Simulation summary

r²SCAN+rVV10 run on intermetallic W5Mo7 (space group C2/m), Nb at the W position (next to 6 Mo and 2 W), substitution level 1/15 (remark: doubtful) finished: mean density of states in a window of roughly ±0.4 eV centred on E_F = 0.488 states/eV per atom
r2SCAN run on RbFeS2O8 (space group P-3), neutral Fe self-interstitial, cell size N_atoms = 36 (remark: not the ground state; doubtful: the run may have ended in a false, metastable or unconverged electronic or spin state) finished: largest on-site spin moment = 3.772 μB
HISS+SOC run on niobium nickel arsenide NbNiAs, film with its surfaces parallel to the (100) planes, thickness ~9 Å, P replacing the outermost As atoms finished: calculated band gap E_g = 0.0 eV
HSEsol run on Pt4NiAu (space group P4/mmm) (remark: doubtful) finished: degree of spin polarisation around E_F = -20.61 %
r²SCAN+D3(BJ) run on hafnium zirconium titanium sulfide HfZr2TiS8 (space group P1), Br at the S position (site 8 of 8), substitution level 1/16 finished: energy of substitution = 0.2 eV
LDA run on orthorhombic GeS (space group Pnma) finished: calculated minimum vertical band gap = 0.996 eV [measured: smallest direct gap 1.59 eV (single crystal, 295 K, photoreflectance)]
HSE03 run on intermetallic Rh2Ni (010) (space group Pmmn), 9.2 Å thick film (remark: doubtful) finished: work function = 4.7 eV
HSE06 run on barium palladium phosphide BaPd8P2 (space group C2/m), neutral P vacancy defect, cell size N_atoms = 33 finished: mean density of states in a window of roughly ±0.4 eV centred on E_F = 0.348 states/eV per atom